Q: What does r²SCAN+D4 give for GaCuSiO₄ (Cc) (biaxial ε∥ = +1%, (001) plane)?
A: The volume is 11.3 Å³ per atom.

Q: What does PBEsol give for CoMnP (Pnma)?
A: The volume is 10.8 Å³ per atom.
In the lab, it shows a volume of 11.63 Å³/atom (diffraction).

Task: estimate the PBEsol result for Ru₂CaP₂ (I4/mmm).
Answer: volume 15.7 Å³ per atom

Q: What does GFN1-xTB (tight binding) give for B2NAs (Pm)?
A: The volume is 9.9 Å³ per atom.

Q: What does PBEsol give for Zn₂CdMgO₄ (P3m1)?
A: The volume is 12.8 Å³ per atom.

Q: What does PET-MAD-S 1.6+D3(BJ) (machine-learned potential) give for SnO (Pmn21)?
A: The volume is 19.3 Å³ per atom.
When SnO (P4/nmm) is measured, the volume is 18.13 Å³/atom (296 K, diffraction).

Q: What does CHGNet 0.3.0 (machine-learned potential) give for Ti₅CN₄ (Immm) (-1.6% uniaxial deformation along [001])?
A: The volume is 9.7 Å³ per atom.

Q: What does PET-OMat-S (machine-learned potential) give for K2NiF4-type MnSr₂O₄?
A: The volume is 13.4 Å³ per atom.
In the lab, MnSr2O4 (I4/mmm) shows a volume of 12.80 Å³/atom (diffraction).

Q: What does LDA give for Sc2AlB3N6 (P3m1)?
A: The volume is 10.3 Å³ per atom.

Task: estimate the PBE+D3(BJ) result for Sb₂Se₃ (Pnma) (+1.5% uniaxial deformation along [010]).
Answer: volume 26.5 Å³ per atom
Experimentally, unstrained Sb2Se3 (Pnma) has a volume of 26.92 Å³/atom (diffraction).

Q: What does PBEsol give for NiPtCo₆ (P6̄m2) (-1.6% uniaxial deformation along [0001])?
A: The volume is 11.0 Å³ per atom.

Task: estimate the optB86b-vdW result for TiPbO₂S (Amm2).
Answer: volume 15.8 Å³ per atom

Task: estimate the LAK result for ScRhLi₂O₄ (P3̄m1).
Answer: volume 12.4 Å³ per atom

Task: estimate the rSCAN result for AlGaAsSb (P3m1) (under an applied pressure of 1.5 GPa).
Answer: volume 25.3 Å³ per atom

Q: What does Stillinger-Weber (force field) give for ZnCd₃S₄ (P4̄3m)?
A: The volume is 23.5 Å³ per atom.

Q: What does PBE give for Cd5HgS3Te3 (P3m1) (-1% biaxial strain in the (11-20) plane)?
A: The volume is 30.9 Å³ per atom.

Q: What does PBE give for LiNO₃ (R3m)?
A: The volume is 12.6 Å³ per atom.

Task: estimate the LDA result for Ge₂V₂Te₅ (P3̄m1).
Answer: volume 23.8 Å³ per atom

Task: estimate the LDA result for SnGeSi₁₄ (P4̄2m).
Answer: volume 20.7 Å³ per atom

Q: What does PBEsol give for FeRu3PtNi3 (P-4m2)?
A: The volume is 12.2 Å³ per atom.

Q: What does rev-vdW-DF2 give for GaAlPBi (Pmm2)?
A: The volume is 26.5 Å³ per atom.

Q: What does SevenNet-0 (machine-learned potential) give for Au₂PdPt (P2/m) (+0.5% uniaxial deformation along [001])?
A: The volume is 16.8 Å³ per atom.

Q: What does SCAN give for Ag (Fm-3m)?
A: The volume is 16.9 Å³ per atom.
In experiments on it, the volume is 16.87 Å³/atom (diffraction).

Task: estimate the PBE result for CeSrO₃ (P3m1) (biaxial ε∥ = +1.6%, (0001) plane).
Answer: volume 15.9 Å³ per atom